Computed values

According to revPBE, strontium digermanide (No. 164) has an enthalpy of formation of -0.47 eV atom⁻¹. At the r2SCAN meta-GGA level, half-Heusler MnPtSn shows an enthalpy of formation of -0.55 eV atom⁻¹. At the r2SCANh level, perovskite erbium ferrite shows an enthalpy of formation of -2.95 eV atom⁻¹. In the lab, it shows a formation enthalpy of -1400 kJ/mol (298.15 K, solid-state electrochemical cells and DSC). At the r2SCAN0 level, alpha-magnesium dihydride (No. 136) shows an enthalpy of formation of -0.29 eV atom⁻¹. When MgH2 (P42/mnm) is measured, the formation enthalpy is -75 kJ/mol (rutile-type, from dissociation enthalpy, standard pressure). At the PET-OMATPES (a learned potential that was trained on r2SCAN), at its own relaxed structure and not DFT's level, manganosite (manganous oxide) shows an enthalpy of formation of -1.90 eV atom⁻¹. In the lab, it shows a formation enthalpy of -93 kcal/mol, or -2.02 eV/atom (298 K). At the DFT (PBEsol) level, L12 trinickel silicide shows an enthalpy of formation of -0.53 eV atom⁻¹. Experiment gives Ni3Si (Pm-3m) a formation enthalpy of -35.5 kcal/mol (β', cubic). At the revPBE level, LuAg2 (I4/mmm) shows an enthalpy of formation of -0.31 eV atom⁻¹. At the DFT (PBE) level, ThCr2Si2-type LaPd2As2 shows an enthalpy of formation of -0.91 eV atom⁻¹. At the PBE0 level, Cs2AgF4 (No. 64) shows an enthalpy of formation of -2.17 eV atom⁻¹. At the MS2 level, rhombohedral germanium(II) telluride shows an enthalpy of formation of -0.06 eV atom⁻¹. In experiments on it, the formation enthalpy is -7.8 kcal/mol (298 K). According to rev-vdW-DF2, CaMg2 (P63/mmc) has an enthalpy of formation of -0.14 eV atom⁻¹. When it is measured, the formation enthalpy is -40.2 kJ/mol (Laves phase, 298 K, Sn solution calorimetry). According to DFT (PBE), YNiAl (No. 189) has an enthalpy of formation of -0.61 eV atom⁻¹. At the vdW-DF2 level, CuH (P63mc) shows an enthalpy of formation of 0.19 eV atom⁻¹. In the lab, it shows a formation enthalpy of 5.1 kcal/mol (298 K). According to BEEF-vdW, with its ensemble's spread, In2Te3 (Imm2) has an enthalpy of formation of -0.31 eV atom⁻¹. Experiment gives In2Te3 (F-43m) a formation enthalpy of -0.398 eV/atom. At the RPA level, erbium trichloride (No. 12) (geometry from r2SCAN plus rVV10 nonlocal correlation) shows an enthalpy of formation of -2.58 eV atom⁻¹. In experiments on ErCl3 (C2/m), the formation enthalpy is -970 kJ/mol (298 K). At the AM05 level, α-MoSi2 (I4/mmm) shows an enthalpy of formation of -0.66 eV atom⁻¹. Measurements on it find a formation enthalpy of -31 kcal/mol (298 K). At the HSE06 hybrid DFT level, neodymium orthovanadate (No. 141) shows an enthalpy of formation of -3.12 eV atom⁻¹. At the r2SCAN+D4 level, Ag2In2GeSe6 (No. 9) shows an enthalpy of formation of -0.46 eV atom⁻¹. At the BLYP level, pyrite-type RuS2 (Pa-3) shows an enthalpy of formation of -0.45 eV atom⁻¹. In experiments on it, the formation enthalpy is -47.7 kcal/mol, or -0.689 eV/atom (laurite). According to DFT (PBE), pentaniobium trisilicide (No. 140) has an enthalpy of formation of -0.69 eV atom⁻¹. When it is measured, the formation enthalpy is -108 kcal/mol (298 K). At the AM05 level, 413 MAX phase AlTi4N3 shows an enthalpy of formation of -1.56 eV atom⁻¹. According to MS2, hexagonal lutetium manganite (No. 185) has an enthalpy of formation of -2.81 eV atom⁻¹. According to r2SCAN+rVV10, corrected for spin-orbit coupling, LaAu2Ge2 (No. 139) has an enthalpy of formation of -0.66 eV atom⁻¹. According to r2SCANh, green phase BaDy2CuO5 has an enthalpy of formation of -3.04 eV atom⁻¹. According to HSE06 hybrid DFT, tetragonal cerium dicarbide (No. 139) has an enthalpy of formation of -0.24 eV atom⁻¹. Experiment gives it a formation enthalpy of -97.1 kJ/mol (tetragonal, 298 K). At the B3LYP level, CaSnSiO5 (C2/c) shows an enthalpy of formation of -2.67 eV atom⁻¹. According to SCAN, Td-tungsten(IV) telluride has an enthalpy of formation of -0.07 eV atom⁻¹. When WTe2 (Pmn21) is measured, the formation enthalpy is -38 kJ/mol (single crystal, 298.15 K, fluorine combustion calorimetry). At the BLYP level, rhombohedral titanous fluoride (No. 167) shows an enthalpy of formation of -3.50 eV atom⁻¹. When it is measured, the formation enthalpy is -1436.2 kJ/mol (298 K). According to DFT (PBEsol), TlHgCl3 (No. 62) has an enthalpy of formation of -0.82 eV atom⁻¹. At the B3LYP level, iron(II) pyroborate (No. 2) shows an enthalpy of formation of -2.22 eV atom⁻¹. According to HSE06 hybrid DFT, BaSi2O5 (Pnma) has an enthalpy of formation of -3.05 eV atom⁻¹. In experiments on BaSi2O5 (Pnma), the formation enthalpy is -2553 kJ/mol (298 K, calorimetry). At the revPBE level, lithium indium disulfide (No. 33) shows an enthalpy of formation of -0.92 eV atom⁻¹.